DFT results

[DFT (PBEsol)] ceria (CeO2) (Fm-3m), +0.8% uniaxial strain along [110]: calculated band gap = 1.94 eV; vs experimental value: unstrained CeO2 (Fm-3m): band gap 3.2 eV (bulk)
[r2SCAN+SOC] TiAl4 (No. 166): volume = 16.4 Å³/atom
[PET-OMat-S (machine-learned potential)] Cu3AsS4 (No. 215), -1% [110] uniaxial strain: lowest optical phonon at the zone centre (negative if imaginary) = 75.58 cm⁻¹
[DFT (PBEsol)] VCo5 (No. 65) (remark: doubtful): volume = 10.5 Å³/atom
[HSE06+D3(BJ)] AsOF (No. 33): lowest optical phonon at the zone centre (negative if imaginary) = 49.97 cm⁻¹
[hybrid DFT (HSE06)] SrSnO3 (Cmcm): lowest optical phonon at the zone centre (negative if imaginary) = 92.93 cm⁻¹
[r2SCAN-L] Ru2Al3 (No. 139): density of states within about 0.2 eV of the Fermi level = 0.267 states/eV per atom
[hybrid DFT (HSE06)] scheelite-type CaMoO4 (I41/a), +3% biaxial strain in the (110) plane: calculated smallest direct gap = 4.811 eV; vs experimental value: unstrained CaMoO4 (tetragonal scheelite, I41/a): band gap 4.5 eV (single crystal, optical absorption)